Crystal; Symmetry; Method; Result; experiment
Fe2P-type dinickel phosphide; -; PBEsol; "phonon-limited basal-plane resistivity at 300 K 37.13 μΩ·cm; c-axis ρ_e-ph at 300 K 37.13 μΩ·cm; electron-phonon interaction constant lambda 0.432; mean free path l_e of conduction electrons at 300 K 3.747 nm"; resistivity = 32 μΩ cm (293 K)
Mg₂GeO₄ (magnesium orthogermanate); No. 74; PBEsol; "minimum optical phonon frequency ω_min at the Γ point (imaginary modes negative) 149.1 cm-1; average electronic part of the relative permittivity 3.383; Tr(κ_L)/3 at 300 K 18.63 W/mK; mean κ_lat of the monoisotopic crystal at T = 300 K 19.05 W/mK; polarization-averaged long-wavelength refractive index 1.839"; Mg2GeO4 (Fd-3m): refractive index = 1.769 (powder, at 589 nm, grain immersion in white light)
Ti₂Mo₂Ru; No. 139; PET-OMat-S (machine-learned potential); "elastic constant C44 75.07 GPa; ν_H 0.307; polycrystalline longitudinal elastic wave velocity v_l 6.178 km/s; speed of sound (shear waves, polycrystal) 3.261 km/s; Debye temperature from elastic wave velocities 436.9 K"; -
InHfF₅; No. 44; LDA; computed minimum vertical band gap 3.784 eV; -